Crystal & Space group & Case & experiment & Method & Remark & Result \\
\hline
Nb$_{2}$ScLaO$_{8}$ & I-4, #82 & under uniaxial strain of -3% in the [001] direction & - & mBJ & - & m$_{e}$* 4.45 m0 \\
Ti3PtSi4 & Pm & +1% uniaxial strain along [010] & - & PET-OMat-S (machine-learned potential) & - & strain energy 0.630 meV per atom; uniaxial stress (tension positive) 1.104 GPa \\
MnTiSr$_{2}$O$_{6}$ & P4/mmm, #123 & +1.6% (001) biaxial strain & - & DFT-PBE & not the ground state & net magnetic moment μ 0.30 μ_B/atom \\
ordered Ca$_{0.5}$Sr$_{0.5}$SnO$_{3}$ & Fm-3m, #225 & - & - & DFT-PBE & - & frequency of the lowest Γ-point optical mode (negative values denote imaginary frequencies) -211.8 cm⁻¹ \\
α-CsCl & - & at p = 0.5 GPa & CsCl (Pm-3m) at ambient pressure: volume = 35.04 Å³/atom (diffraction) & DFT (LDA) & - & volume per atom 30.5 A^3/atom \\
ordered Mg$_{0.5}$Zn$_{0.5}$O & C2, #5 & - & - & SevenNet-l3i5 (machine-learned potential) & - & formation energy -2.00 eV atom⁻¹ \\
Sn3TeSSe4 & No. 8 & - & - & DFT-r2SCAN & doubtful: it includes the strain energy of another functional's geometry & formation energy -0.38 eV atom⁻¹ \\
WTaC$_{2}$ & P4/mmm, #123 & -0.75% (001) biaxial strain & - & DFT-PBEsol & - & lattice constant a 3.079 Å; unit-cell edge length c 4.417 Å; density 15.41 g/cm^3; nearest-neighbor distance averaged over all atoms 2.177 Å; minimum first-shell coordination distance d$_{min}$ of Ta 2.177 Å; distance from Ta to its farthest first-shell neighbor 2.209 Å \\